| Formula | Symmetry | System | Theory | Remark | Calculated min. direct gap [eV] | measured |
|---|---|---|---|---|---|---|
| ordered Sn0.5Si0.5C (11-20) | P3m1, #156 | 8.4 Å film | DFT-PBEsol | - | 0.273 | - |
| In2SbI | P63mc | - | PBE+D3(BJ) | - | 0.897 | - |
| Al2AsGaP2 | Imm2, #44 | - | HSE06@PBE | - | 2.328 | - |
| WMo3S8 | Cm | sheet, 2 layers | DFT-HSE06 | - | 2.121 | - |
| Cl2ILi3 (110) | I4/mmm, #139 | 8.2 Å film | PBE0@PBE | - | 6.633 | - |
| germanium monosulfide (GeS) | R3m, #160 | (11-20) facet, 7.5 Å film | HSE06@PBE | - | 1.464 | bulk GeS (Pnma): smallest direct gap = 1.6 eV (single crystal, room-temperature absorption) |
| potassium antimonide KSb2 | C2/m, #12 | - | DFT-r2SCAN | - | 0.917 | - |
| 1T-HfS2 | P-3m1 | sheet, 2 layers | MS2 | - | 2.231 | - |
| shcherbinaite (vanadium pentoxide) | - | (010) facet, 17.4 Å film | DFT (LDA) | - | 1.058 | bulk V2O5 (Pmmn): smallest direct gap = 2.3 eV (powder, diffuse reflectance) |
| thenardite (sodium sulfate) | Fddd, #70 | - | DFT-PBE | - | 5.261 | - |
| CdZnSe2 | R3m | (11-20) surface, 6.3 Å film | DFT-PBE | - | 1.628 | bulk CdZnSe2 (alloy, F-43m): band gap = 2.1 eV (experimental value quoted from Adachi's 2009 compilation) |
| zinc-blende GaAs | F-43m | (110) surface, 16.1 Å film | PBE+D3(BJ) | - | 0.859 | bulk GaAs (cubic, F-43m): band gap = 1.4 eV (298 K) |
| NaLiCl2 | R-3m | (11-20) surface, 5.6 Å film | HSE06@PBE | - | 5.610 | - |
| indium aluminum oxide InAlO3 | R3c, #161 | (11-20) facet, 5.2 Å film | HSE06@PBE | - | 3.130 | - |
| HfSiC2 | R3m | (11-20) surface, 8.3 Å film | HSE06@PBE | - | 1.583 | - |
| zinc-blende ZnTe (110) | - | 13.1 Å film | PBE0@PBE | - | 3.058 | bulk ZnTe (F-43m): band gap = 2.26 eV (298 K) |
| tantalum selenide Ta2Se5 | Pmmn, #59 | two-dimensional crystal, 2 layers | PBE+D3(BJ) | - | 0.753 | - |
| ordered Hf0.75Zr0.25Se2 | C2/m, #12 | two-dimensional crystal, 1 layer | HSE06@PBE | - | 1.427 | - |
| Cu2O | Pn-3m | (111) surface, 12.1 Å film | HSEsol | - | 1.822 | bulk Cu2O (Pn-3m): band gap = 2.17 eV (300 K, direct) |
| BiNaSSe (11-20) | R3m, #160 | 4.1 Å film | DFT-PBE | - | 2.365 | - |
| GaInSeTe | P3m1, #156 | - | PBE+D3(BJ) | doubtful: the gap is so narrow that the bands may be crossed or inverted | 0.065 | - |
| ordered In0.5Al0.5N (110) | I-42d, #122 | 8.3 Å film | PBE0@PBE | - | 2.817 | In0.5Al0.5N (alloy, wurtzite, P63mc): optical gap = 2.56 eV (film, sputtered on sapphire, degenerate n-type 10^20-10^21 cm-3, Burstein-Moss shifted) |
| rubidium auride (RbAu) | Pm-3m, #221 | (110) facet, 14.8 Å film | TPSS | - | 0.856 | - |
| STeW | C2/m, #12 | - | HSE06@PBE | - | 1.531 | - |
| CaF2 | Fm-3m | - | DFT-PBEsol | - | 7.813 | smallest direct gap = 12.1 eV (far-UV reflectance) |
| Al2As3Ga3P2 (11-20) | R3m, #160 | 4.0 Å film | SCAN | - | 2.195 | - |
| intermetallic Zr2IrAuSn2 (11-20) | R3m, #160 | 4.5 Å film | HSE06@PBE | doubtful: the step to a band edge, which was taken from another method's bands, may not hold here | 0.602 | - |
| zinc cadmium mercury telluride Zn2CdHg3Te6 | Cm, #8 | (010) facet, 6.7 Å film | DFT (LDA) | - | 1.937 | - |
| chalcopyrite magnesium silicon phosphide (110) | - | 4.1 Å film | DFT (LDA) | - | 1.448 | bulk MgSiP2 (chalcopyrite, I-42d): band gap = 2.03 eV (298 K, pseudodirect, E perpendicular to c, photoconductivity) |
| rock-salt strontium oxide (110) | Fm-3m, #225 | 5.4 Å film | HSE06@PBE | - | 2.471 | bulk SrO (NaCl type, Fm-3m): smallest direct gap = 5.79 eV (single crystal, 2 K, direct gap at X point) |
| Hf4PtS8Se2 | Cm, #8 | - | HSE06@PBE | - | 1.657 | - |
| rutile magnesium fluoride (110) | P42/mnm, #136 | 9.8 Å film | DFT-PBEsol | - | 5.892 | bulk MgF2 (P42/mnm): band gap = 12.2 eV |